Computed values

MoReS3Se (space group P3m1) / TPSS / net moment 0.04 μB per atom
SrCr2Ta2O9 (space group Aea2) / r2SCAN / largest spin moment on one atom 2.920 μB
HfNbCSi (space group R3m), on the lattice of TiNbCSi / PBEsol / calculated band gap 0.00 eV
GaInAsSb (space group R3m) / PBEsol / volume 28.4 Å³ per atom
SrZr3O6 (space group R32), under 15 GPa / PBEsol / lattice constant a 5.822 Å / lattice constant c 12.25 Å / density 6.337 g/cm³ / mean distance to the nearest neighbour 2.072 Å / shortest distance from O to its first shell of neighbours 2.014 Å / longest distance from O to its first shell of neighbours 2.178 Å
InS (space group P-6m2) / r²SCAN+rVV10 / lowest optical phonon at the zone centre (negative if imaginary) 21.61 cm⁻¹
Al5GaN4As2 (space group P31m) / PBEsol / volume 14.0 Å³ per atom
In2GaAl2Sb5 (space group Imm2), applied [010]–[100] shear of +4.5% / PBE / mean distance to the nearest neighbour 2.725 Å / shortest distance from In to its first shell of neighbours 2.833 Å / longest distance from In to its first shell of neighbours 2.864 Å
In2AsAlN4 (space group Pm) / PET-OMat-S (machine-learned potential) / lowest optical phonon at the zone centre (negative if imaginary) 67.50 cm⁻¹
gray tin (Sn) / PBE / density of states within about 0.2 eV of the Fermi level 0.086 states/eV per atom / shear modulus (Hill average) 20.28 GPa / Young's modulus (Hill average) 51.16 GPa / elastic constant C11 54.87 GPa / elastic constant C12 26.20 GPa / elastic constant C44 25.59 GPa [expt.: C11 = 69 GPa (gray tin, 300 K), C12 = 29 GPa (diamond), C44 = 36.2 GPa (inelastic neutron scattering); Sn (tetragonal, I41/amd): shear modulus = 18.4 GPa; Sn (β, I41/amd): Young's modulus = 49.9 GPa (293 K)]
Re2MoS5Se, atomically thin sheet / PET-MAD-S 1.6 (machine-learned potential) / energy of formation -0.57 eV per atom
Na2Sb4O11 (space group R-3c) / PBEsol / volume 12.0 Å³ per atom
CoFe (space group P2_1/m) / LDA / net moment 2.10 μB per atom [expt.: CoFe (Pm-3m): saturation moment per atom = 2.42 μB (ordered alloy)]
ordered In0.5Ga0.5P (space group P3m1) / r2SCAN / lowest optical phonon at the zone centre (negative if imaginary) 66.16 cm⁻¹
cubic SrMoO3 (space group Pm-3m) / PBE+SOC / density of states within about 0.2 eV of the Fermi level 0.378 states/eV per atom
In2PAs (space group Cm) / PET-OMat-S+D3(BJ) (machine-learned potential) / shear modulus (Hill average) 27.95 GPa / Young's modulus (Hill average) 72.39 GPa / Poisson's ratio (Hill average) 0.295 / Vickers hardness (empirical estimate) 4.220 GPa / longitudinal speed of sound in a polycrystal 4.319 km/s / transverse speed of sound in a polycrystal 2.329 km/s
Ta3VO10 (space group Pm), +2% [100] uniaxial strain, lateral dimensions fixed / r2SCAN / mean distance to the nearest neighbour 1.838 Å / shortest distance from V to its first shell of neighbours 1.600 Å / longest distance from V to its first shell of neighbours 1.758 Å
Na5Cl4Br (space group I4/mmm) / PET-OMat-S (machine-learned potential) (remark: without LO-TO splitting) / top optical phonon 220 cm⁻¹
Al4Te2SeS (space group P31m) / PET-MAD-S 1.6+D3(BJ) (machine-learned potential) / volume 27.3 Å³ per atom
LiCuS (space group P4/nmm) / r2SCAN / energy relative to the F-43m order 26.57 meV/atom
CuPt-ordered Ga0.5Al0.5As / PET-OMat-S+D3(BJ) (machine-learned potential) / bulk modulus 70 GPa
BaPbSi2O6 (space group Amm2) / PBE (remark: doubtful: it relaxed to a cell whose proportions differ from the given one's by over 8%) / calculated smallest direct gap 3.231 eV
C3Si (space group P-4m2) / r2SCAN / calculated smallest direct gap 2.160 eV
LuAuSn (space group P6_3mc), under 1.5 GPa / PBEsol / density of states at the Fermi level 0.148 states/eV per atom